crystal & symmetry & case & experimental value & functional & remark & result \\
\hline
rhombohedral GaAl$_{3}$P$_{2}$Bi$_{2}$ & R3m & - & - & PBEsol & - & average volume per atom 25.7 Å³/atom \\
Heusler MgNi$_{2}$In & Fm$\bar{3}$m & - & - & r2SCAN+rVV10 & - & average volume per atom 14.2 Å³/atom \\
tetragonal Ca$_{2}$AuCu & P4/mmm & - & - & r2SCAN & - & phonon-limited basal-plane resistivity at 300 K 12.61 uOhm cm; ρ$_{c}$ (phonon-limited, 300 K) 12.91 uOhm cm; λ$_{ep}$ 0.432; electronic MFP λ$_{e}$ (T = 300 K) 7.610 nm \\
trigonal Pb$_{2}$CGe & P3m1 & - & - & r2SCAN & - & formation energy 0.98 eV atom⁻¹ \\
cubic FeGaSi & F$\bar{4}$3m & keeping the FeGaGe lattice & - & PBEsol & - & frequency of the lowest Γ-point optical mode (negative values denote imaginary frequencies) 204.0 cm-1 \\
rhombohedral BaRh$_{2}$Cd & R$\bar{3}$m & - & - & HISS & - & density of electronic states g(E) within roughly 0.4 eV on either side of the Fermi level 0.301 states/eV per atom \\
rhombohedral ScInN$_{2}$ & R$\bar{3}$m & 15 GPa & - & r2SCAN & - & average volume per atom 11.3 Å³/atom \\
wurtzite gallium nitride & P6$_{3}$mc & - & highest zone-centre phonon = 692 cm⁻¹ (300 K, inelastic x-ray scattering) & GFN1-xTB (tight binding) & without LO-TO splitting & ω$_{max}$(Γ) 461 cm-1 \\
PdCuZn2 & P4/mmm & - & - & PBEsol & - & frequency of the lowest Γ-point optical mode (negative values denote imaginary frequencies) 119.8 cm-1 \\
monoclinic CaBi$_{2}$S$_{4}$ & C2/m & - & - & TASK & - & electron effective mass m* 0.40 m_e \\
Ga2Al3P2Sb3 & R3m & at 1.5 GPa & - & PET-OMAD-S (machine-learned potential) & without LO-TO splitting & ω$_{max}$(Γ) 378 cm-1 \\
Zr2As & I4/mmm & +2% uniaxial strain along [001], other dimensions held & - & mTASK & - & density of electronic states g(E) within roughly 0.2 eV on either side of the Fermi level 0.496 states/eV per atom \\
LuTiNO2 & I212121 & - & - & r2SCAN+D3(BJ)-ATM & - & average volume per atom 11.2 Å³/atom \\
orthorhombic ScCoIr$_{2}$B$_{2}$ & Cccm & +2% (010) biaxial strain, out-of-plane dimension fixed & - & r2SCAN & without LO-TO splitting & ω$_{max}$(Γ) 771 cm-1 \\
hexagonal titanium disulfide (TiS$_{2}$) & P6$_{3}$mc & - & TiS2 (C2/m): volume = 39.12 Å³/atom (diffraction) & r2SCAN+D3(BJ) & - & average volume per atom 19.4 Å³/atom \\
rhombohedral ScGaO$_{3}$ & R$\bar{3}$c & - & - & PBEsol & without LO-TO splitting & ω$_{max}$(Γ) 689 cm-1 \\
orthorhombic MnCo$_{2}$Sn$_{3}$ & Cmmm & (100)-plane biaxial strain: -1% & - & r2SCAN & without LO-TO splitting & ω$_{max}$(Γ) 263 cm-1 \\
LiZnPO4 & I-4 & - & - & MACE-MPA-0 (machine-learned potential) & - & arithmetic mean of the Voigt and Reuss shear moduli 29.65 GPa; isotropic Young's modulus in the Voigt–Reuss–Hill (VRH) scheme 76.81 GPa; elastic modulus C$_{11}$ 94.54 GPa; elastic modulus C$_{12}$ 38.73 GPa; elastic modulus C$_{13}$ 53.05 GPa; elastic modulus C$_{33}$ 84.00 GPa \\
TiW2Nb3C3 & R3 & - & - & r2SCAN & - & computed electronic band gap 0.00 eV \\
tetragonal K$_{2}$AgPO$_{4}$ & I$\bar{4}$2m & - & - & PBEsol+D3(BJ) & doubtful: it includes the strain energy of another functional's geometry & formation energy -1.81 eV atom⁻¹ \\
LiGeSb & P63mc & - & - & HSE06 & - & density of electronic states g(E) within roughly 0.2 eV on either side of the Fermi level 0.088 states/eV per atom \\
orthorhombic NbCoMo$_{4}$ & Cmm2 & keeping the NbWMo$_{4}$ lattice & - & HSE06 & - & total magnetic moment per atom 0.36 Bohr magnetons per atom \\
monoclinic KNaIn$_{2}$I$_{2}$Br$_{2}$ & P2/m & - & - & HSE06 & - & average volume per atom 38.8 Å³/atom \\
trigonal NaInSiF$_{6}$ & P312 & - & - & PBEsol & - & elastic modulus C$_{13}$ 17.54 GPa; elastic modulus C$_{33}$ 29.86 GPa; elastic modulus C$_{44}$ 8.73 GPa; VRH Poisson's ratio 0.367; v$_{L}$ (polycrystal) 3.409 km/s; polycrystalline shear wave velocity 1.561 km/s \\